Crystal  Symmetry  System  observed  Theory  Calculated electronic band gap [eV]
Sb2SeTe2  Cm  sheet, 1 layer  bulk Sb2SeTe2 (alloy, R-3m): band gap = 0.24 eV (300 K, infrared transmission)  rev-vdW-DF2  0.64
TlSe-type TlInSe2(101) slab  -  film thickness 10.4 Å  bulk TlInSe2 (I4/mcm): band gap = 1.22 eV (single crystal, 300 K, indirect)  HSE06@PBE  1.84
Pd2GeSi  P21  -  -  DFT-PBEsol  0.00
δ-AuSn(11-20) slab  P63/mmc  film thickness 4.3 Å  bulk AuSn (B8_1, P63/mmc): band gap = 0 eV (a metal, no gap)  DFT (LDA)  0.00